Simulation summary

When CuSeO3 (P21/c) is measured, the volume is 13.36 Å³/atom (diffraction). r²SCAN+D3(BJ) gives CuSeO3 (space group P-1) (remark: not the ground state) a mean atomic volume of 13.8 Å^3/atom.

LDA predicts that MgZrSb (space group P4/nmm) has a density of electronic states g(E) within roughly 0.2 eV on either side of the Fermi level of 0.269 states/eV per atom.

HSE06 gives CrAg8 (space group I4/mmm) a density of electronic states g(E) within roughly 0.2 eV on either side of the Fermi level of 0.236 states/eV per atom, a spin polarization near the Fermi level of -10.94 % and a largest atomic spin magnetic moment of 4.281 μ_B.

PBEsol predicts that GaInN3Sc (space group P3m1) (uniaxial strain ∥ [0001]: -0.75%) has an energy difference ΔE with respect to the unstrained lattice of 0.718 meV per atom and an axial stress under uniaxial loading (tensile positive) of -2.678 GPa.